PET-OMat-S (machine-learned potential) predicts that barium scandium tantalum oxide (Ba2ScTaO6) (P4/mmm) (remark: without LO-TO splitting) has a highest Γ-point phonon frequency of 719 cm-1.
PET-OMat-S (machine-learned potential) predicts that PtCu intermetallic (P4/mmm) (P = 12 GPa) (remark: without LO-TO splitting) has a highest Γ-point phonon frequency of 253 cm-1.
LDA+U+SOC predicts that half-Heusler TiCoSb (P = 2 GPa) (remark: without LO-TO splitting) has a highest Γ-point phonon frequency of 272 cm-1. Experimentally, TiCoSb (half-Heusler, F-43m) at ambient pressure has a highest zone-centre phonon of 264 cm⁻¹ (300 K, Raman spectroscopy).
PET-OMat-S (machine-learned potential) gives Sn5Ge3Si2 (Cm) (remark: without LO-TO splitting) a highest Γ-point phonon frequency of 340 cm-1.
PBEsol gives titanium oxide (TiO2) (P4_2/nmc) (lattice parameters set to HfO2 values) (remark: without LO-TO splitting) a highest Γ-point phonon frequency of 569 cm-1. As measured, unstrained TiO2 (rutile, P42/mnm) has a highest zone-centre phonon of 826 cm⁻¹ (single crystal, B2g mode).
PET-MAD-S 1.6+D3(BJ) (machine-learned potential) gives calcium magnesium zinc arsenide (CaMgZn4As4) (P2/m) (strained +0.75% in shear between [100] and [010]) (remark: without LO-TO splitting) a highest Γ-point phonon frequency of 234 cm-1.
PET-OMat-S (machine-learned potential) predicts that Ti3NiSi8 (Cmmm) (remark: without LO-TO splitting) has a highest Γ-point phonon frequency of 399 cm-1.
rigid-ion Morse (force field) gives cobalt zinc oxide (CoZnO2) (Cm) (remark: without LO-TO splitting) a highest Γ-point phonon frequency of 648 cm-1.
PET-OMat-S (machine-learned potential) gives Hg2SSe (P3m1) (ε = +2% along [0001], all other strain components zero) (remark: without LO-TO splitting) a highest Γ-point phonon frequency of 215 cm-1.
MACE-MPA-0 (machine-learned potential) predicts that yttrium aluminum oxide (Y3AlO6) (R3) (remark: without LO-TO splitting) has a highest Γ-point phonon frequency of 613 cm-1.
PBE gives yttrium scandium indium nitride (YScInN3) (I4mm) (remark: without LO-TO splitting) a highest Γ-point phonon frequency of 561 cm-1.
PET-OMat-S (machine-learned potential) predicts that Ir4CoAl3 intermetallic (P3m1) (remark: without LO-TO splitting) has a highest Γ-point phonon frequency of 381 cm-1.